Calculated properties

the HfNi3 (1 2 1) surface in No. 59 (non-spin-polarized) was studied in r2SCAN+rVV10, where its vacuum work function equals 4.47 eV.
Within r2SCAN+rVV10, Cd2SnO4 in Pbam is found to have a CBM effective mass of 0.19 m0. Experimentally, Cd2SnO4 (alloy, Fd-3m) has an electron mass of 0.33 m_e (film, conductivity).
YNi2Ga in P63/mmc was studied in r2SCAN+rVV10, where its atomic volume equals 16.1 Å^3/atom.
Within r2SCAN, CsYCdTe3 in No. 63 is found to have an elastic shear modulus of 12 GPa and a Young modulus of 30 GPa.